Calculated properties

At the DFT (r2SCAN) level, a (10-12)-oriented ZnNi10P3 surface (No. 164) (no spin) shows a γ_surf of 1.89 J/m^2.

According to DFT (r2SCAN), orthorhombic CrTbO3 has a theoretical density of 7.84 g/cm3 and a ΔE vs. competing phases of -76 meV atom⁻¹.

According to DFT (r2SCAN), Ru2Nb (No. 194) has an atomic volume of 15.0 Å³ per atom.

According to diffusion Monte Carlo on cohesion (with LDA's fixed nodes, against r2SCAN), Ca3BO3As (No. 194) has a change in cohesive energy on going from DFT to diffusion QMC of -0.16 eV/atom.

According to DFT (r2SCAN), Y2IrO6 (P21/c) has a theoretical density of 6.60 g/cm3, a ΔE vs. competing phases of 38 meV atom⁻¹ and an E_coh of 6.05 eV/atom.

According to r2SCAN+rVV10, LiBH3 (P21/c) has a theoretical density of 0.95 g/cm3, a ΔE vs. competing phases of 18 meV atom⁻¹ and an E_coh of 3.35 eV/atom.

At the DFT (r2SCAN) level, a (001)-oriented Co2LaGe2 surface (No. 139) shows a work function φ of 2.03 eV.

According to r2SCAN+rVV10, cubic antiperovskite Sr3PN has a theoretical density of 4.02 g/cm3, a ΔE vs. competing phases of 61 meV atom⁻¹ and an E_coh of 3.86 eV/atom.

At the r2SCAN, harmonic level, Au2TiAl (Fm-3m) shows a lowest Γ-point optical phonon frequency (r2SCAN, negative if imaginary) of 80 cm⁻¹, a maximum Γ-point phonon frequency ω_max (r²SCAN, no non-analytic term correction) of 222 cm⁻¹, a lowest cell-doubling phonon frequency (r2SCAN, negative if imaginary) of -16 cm⁻¹, a frequency of the leading phonon instability in r²SCAN (negative, 0 if no mode is unstable) of -16 cm⁻¹ and a maximum phonon frequency (r2SCAN) of 266 cm⁻¹.

According to DFT (r2SCAN), a (331)-oriented cubic Sr2Si surface has a γ_surf of 0.58 J/m^2.

At the DFT (r2SCAN) level, In3AuBa2 (No. 8) shows a ΔHf of -0.66 eV/atom.

According to the RPA on the volume (on r2SCAN's orbitals), GaCr3N (No. 115) has a volume in the random-phase approximation of 12.23 Å³ per atom.

According to DFT (r2SCAN), PuRhB4 (Pbam) has a theoretical density of 10.49 g/cm3, a ΔE vs. competing phases of 19 meV atom⁻¹, an E_coh of 6.16 eV/atom and an electronic density of states at the Fermi level N(EF) of 0.25 per eV per atom.

According to DFT (r2SCAN), Rh6Mg5Sb (No. 71) has a bulk modulus K of 140 GPa.

According to HSEsol, CoCu2O4 (No. 227) has a net spin moment of 0.14 Bohr magnetons per atom.

At the r2SCAN+rVV10 level, Cu2CsBr3 (No. 63) shows a calculated E_gap of 1.88 eV. In the lab, it shows an optical gap of 3.89 eV (powder, photoluminescence excitation peak at room temperature).

According to hybrid DFT (HSE06), SrRbCl3 (No. 148) has a calculated E_gap of 6.60 eV.

At the DFT (r2SCAN) level, W2HoLiO8 (No. 13) shows an atomic volume of 12.1 Å³ per atom.

At the DFT (r2SCAN) level, a (21-30)-oriented Co6Si2B surface (No. 189) shows a γ_surf of 2.43 J/m^2.

According to DFT (r2SCAN), ZnBeGe2As4 (No. 82) has an electronic contribution to the dielectric constant from r2SCAN of 12.21.

According to DFT-PBEsol, Cr3B4 (No. 71) has a bulk modulus K of 319 GPa.

According to DFT (r2SCAN), Sr3Ir4Si4 (I-43m) has a bulk modulus K of 133 GPa.

According to DFT (r2SCAN), Zn2AsI (No. 122) has a shear modulus of 18 GPa and a Young's modulus of 48 GPa.

According to DFT (r2SCAN), Ta2TiC2 (No. 15) has a bulk modulus K of 233 GPa.